Calculated properties

At the AM05 level, Mo2Co (Fm-3m) (at 16 GPa) shows a mean density of states in a window of roughly ±0.2 eV centred on EF of 1.156 states/eV per atom.
According to PBE+D3(BJ), In4Ga4S3Se5 (P3m1) (+2.25% shear strain between [1-100] and [0001]) has an avg. NN distance rNN of 2.522 Å, a minimum first-shell distance around Se of 2.490 Å and a longest Se bond length in the first coordination shell of 2.619 Å.
According to PBEsol, Al6O12W (R-3) has a formation enthalpy of -2.83 eV atom⁻¹.
At the r2SCAN level, CrN2Nb2W (P4mm) shows an average volume per atom of 11.8 Å³/atom.
At the PBE+D3 level, Mg5O6Zn (P4/mmm) shows an average volume per atom of 9.6 Å³/atom.
According to PBE, Ge3Hf5 (P63/mcm) (biaxially strained by -1.5% in the (10-10) plane, cell otherwise fixed) has a mean density of states in a window of roughly ±0.4 eV centred on EF of 0.495 states/eV per atom, a strain-induced change in total energy of 9.262 meV atom⁻¹ and an average in-plane stress (σxx + σyy)/2 (tensile > 0) of -5.063 GPa.
At the PBEsol level, Ba3Nb2O9Sn (P-3m1) ([11-20], [1-100] shear strain component = +2.25%) shows a hole effective mass (harmonic mean over directions) of 0.496 m0, a strain-induced change in total energy of 1.450 meV atom⁻¹ and a shear stress σs of 1.344 GPa.
At the r2SCAN level, VTa2NbN4 (P3m1) (at 1.5 GPa) shows a ΔV/V0 of -0.610 %.
According to PBE, Pd3PtGe2Si2 (Pm) (+1% uniaxial strain along [100]) has a mean density of states in a window of roughly ±0.2 eV centred on EF of 0.275 states/eV per atom.
At the PBE+U level, Ag2CrFeO4 (C2) shows a formation enthalpy of -1.46 eV atom⁻¹.
At the MACE-MPA-0 (machine-learned potential) level, AlInO3 (R32) shows a C44 of 79.93 GPa, a Poisson's ratio (Hill) of 0.299, a vL (polycrystal) of 7.198 km s⁻¹, a shear sound speed (polycrystalline) of 3.855 km s⁻¹ and a Debye temperature ΘD from the average sound velocity of 579.1 K.
At the LAK level, trigonal Se shows a GH of 8.08 GPa, an E_VRH of 20.94 GPa, a C11 of 18.11 GPa, a C12 of 8.49 GPa and a C13 of 14.03 GPa. Experiment gives it a shear modulus of 6.6 GPa (trigonal gray, polycrystal), a Young's modulus of 24 GPa, a C11 of 18.7 GPa (hexagonal, single crystal, 300 K), a C12 of 7.1 GPa (hexagonal, single crystal, 300 K) and a C13 of 20.2 GPa (single crystal).